DFT results

Ge2 Ni1 Pt1 Si2 in #166, +1.2% strain applied along the [0001] axis; DFT-r2SCAN (remark: without LO-TO splitting); maximum zone-center phonon frequency (no LO-TO splitting): 293 1/cm
stannite-type Cu2ZnGeS4, -1.5% (001) biaxial strain, out-of-plane dimension fixed; GLLB-SC; calculated band gap: 1.73 eV; vs expt.: unstrained Cu2ZnGeS4 (stannite, I-42m): band gap = 2.25 eV (300 K, direct)
Ba1 Cd1 O2 in #166; DFT-r2SCAN; calculated direct gap Eg,dir: 2.751 eV
AlB2-type YSi2; DFT-r2SCAN (remark: without LO-TO splitting); maximum zone-center phonon frequency (no LO-TO splitting): 404 1/cm
Bi2 S3 Sn2 Te2 in #8; DFT-PBEsol; frequency of the highest optical mode at Γ in the computed cell: 218.2 1/cm
NiTa7 in P4/mmm; r2SCAN+rVV10; average DOS within approximately ±0.2 eV of the Fermi level: 0.664 states/eV per atom
CdZn2S3 in I-4m2, +1.5% biaxial strain in the (001) plane; DFT-r2SCAN; κl,avg (300 K): 11.48 W m⁻¹ K⁻¹; in-plane (⊥ c) lattice thermal conductivity at 300 K: 12.70 W m⁻¹ K⁻¹; isotopically pure lattice thermal conductivity κ_pure at 300 K, averaged over x, y and z: 12.16 W m⁻¹ K⁻¹
Cd1 S1 Se4 Zn4 in #160; r2SCAN+rVV10; formation energy per atom: -0.82 eV atom⁻¹
As1 Ba1 H1 Hg1 in #129; DFT-PBEsol; a-axis lattice constant: 4.529 Å; density: 7.949 g cm⁻³; average nearest-neighbor distance ⟨dNN⟩: 2.714 Å; shortest H–neighbor distance in the first coordination shell: 2.614 Å; longest H–X distance (X = first-shell neighbor): 2.614 Å
Cs4Zn4AsP3 in Imm2; MACE-MPA-0 (machine-learned potential); transverse sound velocity vt of the polycrystalline aggregate: 2.273 km/s; θD^el: 240.1 K
Mg1 S6 V2 in #12, -3% (001) biaxial strain; DFT-PBEsol (remark: doubtful); static εr: 18.2
Ge1 Mn2 S4 in #121, lattice fixed to that of Mn2GeSe4; DFT-r2SCAN (remark: doubtful: it relaxed to a cell whose proportions differ from the given one's by over 8%); lowest zone-center optical phonon frequency (negative if imaginary): 93.15 1/cm
Hg2 Mg1 Mn2 Te5 in #44, lattice fixed to that of MgCd2Hg2Te5; DFT-HSE06 (remark: without LO-TO splitting); maximum zone-center phonon frequency (no LO-TO splitting): 261 1/cm
Al3BN4 in P-43m; sX-LDA; calculated band gap: 4.38 eV
γ-P3N5, 4 GPa; DFT-PBEsol; volume per atom: 9.0 Å³ per atom; vs expt.: P3N5 (Imm2) at ambient pressure: volume = 9.25 Å³/atom (diffraction)
Cr2 Mn1 O6 Sn1 in #146; r2SCAN+rVV10; magnetic moment per atom: 0.10 μB per atom
Sn3AsO4F3 in R3; DFT (LDA); me*: 1.08 m0
C1 Ta1 Ti1 Zn1 in #160; DFT-r2SCAN; volume per atom: 14.0 Å³ per atom
Hg1 K2 Te1 in #225; DFT (LDA); calculated direct gap Eg,dir: 1.702 eV
ZnHgS2 in Pmn21, -1.5% biaxial strain in the (001) plane; DFT-PBEsol (remark: without LO-TO splitting); maximum zone-center phonon frequency (no LO-TO splitting): 330 1/cm
CuAu-ordered CuInS2 in P-4m2, +1% biaxial strain in the (001) plane, other dimensions held; DFT-r2SCAN (remark: without LO-TO splitting); maximum zone-center phonon frequency (no LO-TO splitting): 296 1/cm; vs expt.: unstrained CuInS2 (I-42d): highest zone-centre phonon = 328 cm⁻¹ (infrared spectroscopy)
Ge1 La1 Ni1 in #187; DFT-PBEsol (remark: without LO-TO splitting); maximum zone-center phonon frequency (no LO-TO splitting): 242 1/cm
Cd1 N1 Ti2 in #63; DFT-r2SCAN; lowest zone-center optical phonon frequency (negative if imaginary): 45.29 1/cm
LiCu2Ge in Fm-3m, on the lattice of LiAg2Ge; MS2; average DOS within approximately ±0.2 eV of the Fermi level: 0.274 states/eV per atom; avg. Fermi velocity vF: 9.251 10⁵ m/s